{"formula": "Fe3NiP4", "sg": "Pm", "xc": "rSCAN", "theoretical band gap [eV]": 0.00}
{"formula": "GeTi3O8", "sg": "P-4m2", "xc": "DFT (PBE)", "remark": "without LO-TO splitting", "highest zone-center phonon [cm-1]": 695}
{"formula": "ordered Ge0.5Si0.5O2", "sg": "Cmmm", "case": "at p = 8 GPa", "xc": "GLLB-SC", "electron effective mass [m_e]": 0.39}
{"formula": "O6PbSrZr2", "sg": "Cmmm", "xc": "DFT (r2SCAN)", "hole mass (harmonic mean over directions) [m_e]": 0.552}
{"formula": "CoNiSn2", "sg": "Pmma", "xc": "SevenNet-0 (machine-learned potential)", "lowest optical phonon at the zone centre (negative if imaginary) [cm⁻¹]": 53.10}
{"formula": "BaNiO6SrW", "sg": "F-43m", "xc": "DFT (r2SCAN)", "magnetic moment [μB/atom]": 0.20}
{"formula": "SnO (tin monoxide)", "case": "isolated sheet", "xc": "PW91", "electron affinity [eV]": 2.44}
{"formula": "O5TaV", "sg": "P21/m", "xc": "DFT (PBE)", "volume [Å³/atom]": 13.3, "experiment": "O5TaV (Pnma): volume = 16.19 Å³/atom (diffraction)"}
{"formula": "HfSi3C4", "sg": "P3m1", "xc": "DFT (PBE)", "volume [Å³/atom]": 11.9}
{"formula": "BaYCo4O7 (Y-114)", "sg": "Cmc21", "xc": "DFT (r2SCAN)", "largest spin moment on one atom [μB]": 2.800, "experiment": "BaYCo4O7 (orthorhombic Pbn2_1, Pna21): ordered moment = 3.29 μB (for Co, 2 K, Co in triangular layers, neutron diffraction)"}
{"formula": "AlLi3", "sg": "I4/mmm", "xc": "PET-MAD-S 1.6 (machine-learned potential)", "remark": "without LO-TO splitting", "highest zone-center phonon [cm-1]": 409}
{"formula": "Mn3Si (trimanganese silicide)", "sg": "Pm-3m", "case": "at the lattice parameters of Ni3Si", "xc": "DFT (PBEsol)", "remark": "doubtful", "mean Fermi velocity [10⁵ m/s]": 2.343}
{"formula": "Ge2SiTi3W3", "sg": "P-62m", "xc": "revPBE", "volume [Å³/atom]": 15.8}
{"formula": "CMn3Zn", "sg": "Pm-3m", "case": "NM calculation", "xc": "DFT (PBEsol)", "density of states within about 0.4 eV of the Fermi level [states/eV per atom]": 1.549}
{"formula": "Sn2F3I", "sg": "Cmcm", "case": "-0.5% uniaxial strain along [100]", "xc": "DFT (PBEsol)", "volume [Å³/atom]": 21.7, "experiment": "unstrained Sn2F3I (Cmcm): volume = 22.97 Å³/atom (diffraction)"}
{"formula": "Al3NPAs", "sg": "P3m1", "xc": "DFT (PBE)", "formation energy [eV/atom]": -0.49}
{"formula": "AlTaN2O", "sg": "C2/m", "xc": "DFT (PBEsol)", "hole mass (harmonic mean over directions) [m_e]": 0.804}
{"formula": "ordered In0.25Al0.75As", "sg": "Cm", "case": "uniaxial strain ε = -1% along [001]", "xc": "hybrid DFT (HSE06)", "theoretical band gap [eV]": 2.00}
{"formula": "CaLi3MnN3", "sg": "R-3", "xc": "DFT (PBEsol)", "magnetic moment [μB/atom]": 0.00}
{"formula": "La2MnNiS6", "sg": "Fm-3m", "xc": "DFT (LDA)", "magnetic moment [μB/atom]": 0.34}
{"formula": "Ti2CO2", "sg": "I-4m2", "xc": "r²SCAN+rVV10", "formation energy [eV/atom]": -2.01}
{"formula": "Au3RbSe2", "sg": "P-3m1", "xc": "MACE-MPA-0 (machine-learned potential)", "elastic constant C44 [GPa]": 7.43, "Poisson's ratio (Hill average)": 0.319, "longitudinal speed of sound in a polycrystal [km/s]": 1.371, "transverse speed of sound in a polycrystal [km/s]": 0.707, "elastic Debye temperature [K]": 74.46}
{"formula": "Al2GaLuO6", "sg": "R3", "case": "-1.2% (10-10) biaxial strain", "xc": "DFT (PBE)", "remark": "doubtful", "hole mass (harmonic mean over directions) [m_e]": 3.040}
{"formula": "Nb4Co7Cu", "sg": "P2/m", "xc": "RPBE", "theoretical band gap [eV]": 0.00}